Computed values

[QSGW with the vertex] β-TaON (P21/c): Eg (QSGW with vertex corrections) = 3.47 eV, minimum direct band gap from QSGW with vertex corrections = 3.72 eV; vs experiment: band gap = 2.5 eV, smallest direct gap = 2.67 eV (powder, optical)
[QSGW with the vertex] BaSrMgSb2 (barium strontium magnesium antimonide) (Cmc21): Eg (QSGW with vertex corrections) = 1.44 eV, minimum direct band gap from QSGW with vertex corrections = 1.67 eV
[QSGW with the vertex] CaWN3 (calcium tungsten nitride) (C2/m): Eg (QSGW with vertex corrections) = 1.74 eV, minimum direct band gap from QSGW with vertex corrections = 1.74 eV
[QSGW with the vertex] orthorhombic InS (Pnnm): Eg (QSGW with vertex corrections) = 2.04 eV, minimum direct band gap from QSGW with vertex corrections = 2.63 eV; vs experiment: band gap = 1.9 eV (orthorhombic), smallest direct gap = 2.58 eV (orthorhombic, single crystal, 10 K, optical absorption)
[QSGW with the vertex] CaZn7O8 (P3m1): Eg (QSGW with vertex corrections) = 4.40 eV
[QSGW with the vertex] chalcopyrite-type ZnGeP2: Eg (QSGW with vertex corrections) = 2.13 eV, minimum direct band gap from QSGW with vertex corrections = 2.20 eV; vs experiment: band gap = 2.2 eV (chalcopyrite, 0 K, direct), smallest direct gap = 2.39 eV (300 K, reflectance spectra)
[QSGW with the vertex] TeSe2 (C2): Eg (QSGW with vertex corrections) = 1.24 eV, minimum direct band gap from QSGW with vertex corrections = 1.31 eV
[QSGW with the vertex] zircon (ZrSiO4): Eg (QSGW with vertex corrections) = 8.16 eV, minimum direct band gap from QSGW with vertex corrections = 8.47 eV; vs experiment: band gap = 6.5 eV (body-centred tetragonal, approximate experimental value)